Simulation summary

Formula & Symmetry & Case & Theory & Calculated energy band gap [eV] & lab value \\
\hline
MnHfF$_{6}$ & R$\bar{3}$ & fixed MnTiF$_{6}$ cell & hybrid DFT (HSE06) & 5.90 & - \\
Ag$_{2}$Te & P2$_{1}$2$_{1}$2$_{1}$ & - & hybrid DFT (HSE06) & 0.49 & Ag2Te (P21/c): band gap = 0.06 eV \\
RuAl2 & Fddd & +1% biaxial strain in the (100) plane & hybrid DFT (HSE06) & 0.51 & unstrained RuAl2 (Fddd): band gap = 0.3 eV (polycrystal, 95% dense, Arrhenius fit of resistivity above 500 K) \\
SrRuPb2O6 & R-3 & - & AM05+SOC & 0.00 & - \\
ScYN$_{2}$ & P2/m & - & hybrid DFT (HSE06) & 1.01 & - \\
Ni$_{2}$Zn$_{2}$Ge & P$\bar{3}$m1 & - & LDA+SOC & 0.00 & - \\
TaRh & P4/mmm & fixed VRh cell & HSE12 & 0.00 & unstrained TaRh (phase not stated): band gap = 0 eV (a metal, no gap) \\
CaCu4In & F-43m & +0.75% uniaxial strain along [001] & hybrid DFT (HSE06) & 0.00 & - \\
Ta$_{2}$WRu$_{2}$ & I4mm & fixed Ta$_{2}$WMo$_{2}$ cell & hybrid DFT (HSE06) & 0.00 & - \\
ZnSiN$_{2}$ & R3m & at p = 5 GPa & hybrid DFT (HSE06) & 2.17 & - \\
LuScZnIn & I4/mmm & +3% biaxial strain in the (110) plane, other dimensions held & SG4 & 0.00 & - \\
SrI$_{2}$ & P$\bar{6}$2m & - & r2SCANh & 4.21 & - \\
Ga$_{2}$Al$_{3}$As$_{5}$ & Cm & - & HISS+SOC & 2.22 & - \\
chalcopyrite AgGaSe2 & I-42d & - & HISS & 1.93 & band gap = 1.85 eV (chalcopyrite) \\
InGa2BAsP3 & Cm & - & MS1 & 0.60 & - \\
B$_{5}$Bi$_{2}$As$_{2}$Sb & R3m & under biaxial strain of +2% in the (0001) plane & mTASK & 0.34 & - \\